Compound & Symmetry & Case & Theory & Volume [Å^3/atom] & expt. \\
\hline
Ga5B3N7Sb & P3m1 & - & rVV10 & 11.5 & - \\
BaPd$_3$O$_4$ & Cmmm & - & PBEsol & 15.7 & - \\
Mo$_4$Mn$_5$CrCo$_2$ & C2/m & - & HSE06 & 11.9 & - \\
VNi$_2$Si$_2$ & I4/mmm & - & TM & 12.1 & - \\
CoPtBr$_6$ & C2/m & moments aligned ferromagnetically & r2SCAN+rVV10 & 28.0 & - \\
Fe$_3$As & Pm-3m & - & SOGGA & 11.5 & - \\
GaBiTe$_2$ & R-3m & - & PBEsol & 29.4 & - \\
KBe$_4$As$_3$ & P4/mmm & - & PET-OMat-S (machine-learned potential) & 17.6 & - \\
Sr$_3$Au$_2$Sn$_3$Pb & P1 & P1 ordering, 50% unlike pairs & PBEsol & 28.3 & - \\
Y$_6$IrS$_{12}$ & R-3 & - & PBEsol & 22.1 & - \\
S & P42/mnm & at 4 GPa & r2SCAN+D3(BJ) & 20.0 & S (Fddd) at ambient pressure: volume = 25.32 Å³/atom (diffraction) \\
CeZnIn & P6$_3$/mmc & - & SevenNet-l3i5 (machine-learned potential) & 23.6 & - \\
Co$_2$Al$_2$Cu & R3m & - & PBEsol & 12.0 & - \\
Cs2PtSb2 & Cmcm & - & r2SCAN & 40.3 & - \\
SrO$_2$ (strontium dioxide) & I4/mmm & - & PET-OMAD-S (machine-learned potential) & 13.6 & volume = 13.76 Å³/atom (diffraction) \\
C6H5ClN2 & P-1 & at 2 GPa & PET-OMat-S+D3(BJ) (machine-learned potential) & 10.2 & C6H5ClN2 (P-1) at ambient pressure: volume = 12.61 Å³/atom (123 K, diffraction) \\